Calculated properties

Crystal	Symmetry	Theory	Volume [Å³/atom]	measured
pentaniobium trisilicide	I4/mcm	HSE06+D3	15	volume 16.03 Å³/atom (diffraction)
CeS	Fm-3m	rev-vdW-DF2	23	volume 24.11 Å³/atom (diffraction)
orthorhombic silicon diselenide	-	r2SCAN meta-GGA	31	volume 28.25 Å³/atom (diffraction)
A15 Nb3Pb	Pm-3n	r2SCANh	19	volume 18.96 Å³/atom (diffraction)
ErBiW2O9	Pnma	rev-vdW-DF2	14	volume 13.79 Å³/atom (293 K, diffraction)
rock-salt LaSb	Fm-3m	optB86b-vdW	34	volume 34.35 Å³/atom (diffraction)
K3SmAs2S8	C2/c	r2SCAN-L	28	volume 27.49 Å³/atom (220 K, diffraction)
monoclinic thorium dicarbide	-	revPBE	16	volume 14.69 Å³/atom (diffraction)
B2 MgAg	Pm-3m	LAK	19	volume 16.85 Å³/atom (diffraction)
In	I4/mmm	optB86b-vdW	27	volume 25.49 Å³/atom (diffraction)
orthorhombic antimony sulfide	-	optB88-vdW	25	volume 24.16 Å³/atom (diffraction)
tetragonal CsAuCl3 perovskite	I4/mmm	HSE06+D3	30	volume 30.49 Å³/atom (diffraction)
tetragonal dimanganese boride	-	LAK	10	volume 9.29 Å³/atom (diffraction)
columbite calcium metaniobate	-	optB88-vdW	13	volume 12.41 Å³/atom (diffraction)
Bi4Ge3O12	I-43d	revTPSS	15	volume 15.22 Å³/atom (diffraction)
C15 CePt2	-	MS2	19	-